First-principles data

orthorhombic Li₃La₃Pd₂PtSi₃ [No. 44] was studied in r²SCAN, where its conduction-band effective mass equals 0.28 m_0.
monoclinic Sc₂Zr₃Co₂ [No. 12] was studied in GGA-PBEsol, where its compression modulus equals 100 GPa.
Within MACE-MPA-0 (machine-learned potential), orthorhombic Sr₃MnN₃ [No. 63] is found to have a Hill-averaged shear modulus GH of 31.67 GPa, a VRH-averaged elastic modulus E of 81.14 GPa, a ν_VRH of 0.281, an isotropic aggregate VP of 4.691 km/s, a polycrystalline transverse sound velocity of 2.588 km/s and a θD from elastic constants of 327.3 K.
Mg6OsS6O2 [I4/mmm] was studied in TM, where its magnetic moment equals 0.13 μB per atom.
Within r²SCAN, Ti3Nb2V2N7 [R3m] (at 20 GPa) is found to have a relative change in volume ΔV/V0 of -5.521 %.
Cr6GaGe [Pm-3] (-1.2% biaxial strain in the (001) plane) was studied in MACE-MPA-0 (machine-learned potential), where its E_strain equals 5.266 meV per atom and its half-trace of the in-plane stress tensor (compression negative) equals -5.907 GPa.
Within r²SCAN, tetragonal TiV₃W₈ [No. 115] is found to have an average volume per atom of 16.8 A^3/atom.
rhombohedral C (carbon) [No. 166] (uniaxial [0001] strain of +1%) was studied in vdW-DF3-opt1, where its average volume per atom equals 9.0 A^3/atom. As measured, unstrained C (Fd-3m) has a volume of 5.67 Å³/atom (293 K, diffraction).
orthorhombic Ti₃Pd₂PtGe₂Si [No. 38] (uniaxial [001] strain of +2%) was studied in GGA-PBEsol, where its average volume per atom equals 15.1 A^3/atom.
Within GGA-PBEsol, orthorhombic VTiTaB₃ [No. 44] is found to have a N(E) within ~0.2 eV of EF of 0.287 states/eV per atom.
trigonal ZnHg₂SSe₂ [No. 156] (at 3 GPa) was studied in r²SCAN, where its relative change in volume ΔV/V0 equals -3.631 %.
Within PET-MAD-S 1.6 (machine-learned potential), orthorhombic Ag₁₂Ga₃Au [No. 42] (remark: without LO-TO splitting) is found to have a highest optical phonon frequency at Γ of 163 1/cm.
Within HSE, tetragonal CsCoC₄O₄ [No. 82] is found to have a calculated minimum direct band gap of 5.232 eV.
monoclinic AuZn₅ [No. 11] ((010) plane strained biaxially by -2.25%) was studied in r²SCAN, where its average volume per atom equals 14.7 A^3/atom.
Cr2MoVN4 [P-6m2] (-0.75% biaxial strain in the (0001) plane) was studied in optB86b-vdW, where its N(E) within ~0.2 eV of EF equals 0.505 states/eV per atom.
AgIn4AlSe8 [P-42m] was studied in GGA-PBEsol, where its C33 equals 36.94 GPa, its C44 equals 18.69 GPa, its ν_VRH equals 0.282, its isotropic aggregate VP equals 3.078 km/s, its polycrystalline transverse sound velocity equals 1.697 km/s and its θD from elastic constants equals 186.9 K.
Within r2SCAN+rVV10, Ca2IrInO6 [C2/m] is found to have a magnetic moment of 0.20 μB per atom.
monoclinic Cu₂HgTiSe₂Te₂ [No. 5] was studied in r²SCAN, where its calculated bandgap energy equals 0.19 eV.
rhombohedral Cu₃Se₂ [No. 155] (at 16 GPa) was studied in OFR2, where its N(E) within ~0.2 eV of EF equals 0.774 states/eV per atom.
Within HSE, monoclinic ordered LaTa₀.₅Nb₀.₅O₄ [No. 5] ((100) plane strained biaxially by +0.8%) is found to have a calculated bandgap energy of 5.46 eV.
trigonal Sr₂ZnO₃ [No. 164] was studied in GGA-PBEsol (remark: without LO-TO splitting), where its highest optical phonon frequency at Γ equals 460 1/cm.
tetragonal Zr₃Pt₄Sb₄ [No. 121] was studied in r²SCAN, where its compression modulus equals 123 GPa.
TiGe [P63/mmc] was studied in r²SCAN, where its calculated bandgap energy equals 0.00 eV.
Within GGA-PBEsol, trigonal ordered Hf₁.₅Zr₀.₅BiAs [No. 156] is found to have a N(E) within ~0.2 eV of EF of 0.243 states/eV per atom, a Hill-averaged shear modulus GH of 58.08 GPa, a VRH-averaged elastic modulus E of 148.8 GPa, a C11 of 158.4 GPa, a C12 of 81.61 GPa and a C13 of 92.11 GPa.
Within r²SCAN, tetragonal Hf₆Ga₂C [No. 123] is found to have a formation energy per atom of -0.43 eV per atom.
Ti3Cr2C2N3 [I4mm] was studied in HSE, where its calculated bandgap energy equals 0.00 eV.
Within r²SCAN, orthorhombic Rh₂NiCuAl₄ [No. 38] is found to have a longest Cu–X distance (X = first-shell neighbor) of 3.195 Å.
Within r2SCAN+D3(BJ), monoclinic TiSSe [No. 8] is found to have a ρ of 4.255 g/cm³, a mean nearest-neighbour distance of 2.466 Å, a lattice parameter a of 12.47 Å, a cell parameter along the b axis of 3.404 Å, a unit-cell parameter c of 5.887 Å and a conventional-cell β of 97.23 deg.
orthorhombic ZrNbHg₆ [No. 38] was studied in r²SCAN, where its ρ equals 13.91 g/cm³, its mean nearest-neighbour distance equals 3.046 Å, its lattice parameter a equals 8.654 Å, its cell parameter along the b axis equals 6.190 Å, its unit-cell parameter c equals 18.55 Å and its average Hg-site bond length (12 nearest neighbors) equals 3.082 Å.
tetragonal BaCaMnO₄ [No. 107] was studied in HSE, where its calculated bandgap energy equals 2.13 eV.
Sn4Ge3Si3 [Imm2] (-1.5% biaxial strain in the (001) plane) was studied in GGA-PBEsol, where its average volume per atom equals 25.8 A^3/atom.
Within LAK, tetragonal Pb₄SnS₃Se₂ [No. 139] is found to have a conduction-band effective mass of 0.20 m_0.